HfWSe4 in P2/m, +1.5% biaxial strain in the (001) plane | r²SCAN+rVV10 | volume: 23 Å³ per atom
NbAs in I4$_1$md, #109 | r²SCAN | volume: 18 Å³ per atom; vs experimental value: volume = 17.39 Å³/atom (diffraction)
C3H12AlN in R3m | r²SCAN+D3(BJ) (remark: doubtful: two programs disagree under rVV10) | volume: 9 Å³ per atom
In$_2$PBi in I$\bar{4}$2d, #122 | r²SCAN | volume: 31 Å³ per atom
Sr$_2$MgIn$_3$ in Cm, #8 | r²SCAN | volume: 30 Å³ per atom
Rh in R$\bar{3}$m, #166, under 1.5 GPa pressure | GGA-PBEsol | volume: 13 Å³ per atom; vs experimental value: Rh (Fm-3m) at ambient pressure: volume = 13.75 Å³/atom (diffraction)
TlCuSe in P6$_3$/mmc, #194 | PET-MAD-S 1.6 (machine-learned potential) | volume: 24 Å³ per atom
Sc$_2$CrAuC in Cmmm, #65, uud state | WC (remark: doubtful) | volume: 15 Å³ per atom
YCo$_2$NiGa$_4$ in R$\bar{3}$m, #166, uniaxial strain ε = -0.5% along [0001] | r²SCAN+rVV10 | volume: 15 Å³ per atom
LiBi in R$\bar{3}$m, #166 | r²SCAN | volume: 24 Å³ per atom
Li2TiF6 in P42/mnm, +2.4% biaxial strain in the (100) plane | r²SCAN | volume: 11 Å³ per atom; vs experimental value: unstrained Li2TiF6 (P42/mnm): volume = 10.64 Å³/atom (diffraction)
Si$_2$C$_3$ in Imma, #74, +0.8% equibiaxial strain in (010) | HSE06+D3(BJ) | volume: 11 Å³ per atom
ScPtNiCu in Pmmm, #47 | rMS-RPBEl | volume: 14 Å³ per atom
Ti2TaIr in Ama2 | SevenNet-0 (machine-learned potential) | volume: 16 Å³ per atom
Pd$_4$Zn$_3$Al in I4/mmm, #139 | GGA-PBEsol | volume: 14 Å³ per atom
Hf$_2$MoCd in P4/mmm, #123 | OFR2 | volume: 19 Å³ per atom
Ta$_2$W$_3$Co$_4$ in P$\bar{3}$m1, #164 | PET-OMat-S (machine-learned potential) | volume: 14 Å³ per atom
CuZn2P2O8 in P-1 | GGA-PBEsol | volume: 11 Å³ per atom
ScPS$_4$ in P$\bar{1}$, #2, -1.5% equibiaxial strain in (001) | PET-OMAD-S+D3(BJ) (machine-learned potential) | volume: 19 Å³ per atom
AgRbLi$_2$Te$_2$ in P4mm, #99 | MACE-MPA-0 (machine-learned potential) | volume: 29 Å³ per atom
MgZn$_5$O$_6$ in C222, #21 | r²SCAN | volume: 12 Å³ per atom
SrCu2O3 in Cmmm, +3% uniaxial strain along [001] | MACE-MPA-0 (machine-learned potential) | volume: 14 Å³ per atom
Ta$_2$PtSiGe in I4/m, #87 | r²SCAN | volume: 15 Å³ per atom
ordered Si$_{0.4}$Ge$_{0.6}$ in R3m, #160, under 6 GPa pressure | r²SCAN | volume: 20 Å³ per atom
orthorhombic CaZrO$_3$, uniaxial strain ε = +0.8% along [010] | r²SCAN | volume: 13 Å³ per atom; vs experimental value: unstrained CaZrO3 (Pnma): volume = 12.87 Å³/atom (diffraction)
In$_3$Ga$_3$P$_2$As$_4$ in P3m1, #156, +0.8% equibiaxial strain in (11$\bar{2}$0) | SG4 | volume: 25 Å³ per atom
CsCl-type YSb | PET-MAD-S 1.6 (machine-learned potential) | volume: 28 Å³ per atom; vs experimental value: YSb (Fm-3m): volume = 29.28 Å³/atom (diffraction)
ordered In$_{0.75}$Al$_{0.25}$Sb in P2/m, #10 | r²SCAN | volume: 27 Å³ per atom
ordered Ge$_{0.875}$Si$_{0.125}$C in R3m, #160 | r²SCAN+rVV10 | volume: 12 Å³ per atom
Cu$_2$GeAs$_2$ in I$\bar{4}$2d, #122 | r²SCAN | volume: 19 Å³ per atom
ordered Hf$_{0.5}$Ti$_{0.5}$O$_2$ in P$\bar{4}$2$_1$m, #113 | r²SCAN | volume: 11 Å³ per atom
La3YLu2O9 in P3m1 | GGA-PBEsol | volume: 14 Å³ per atom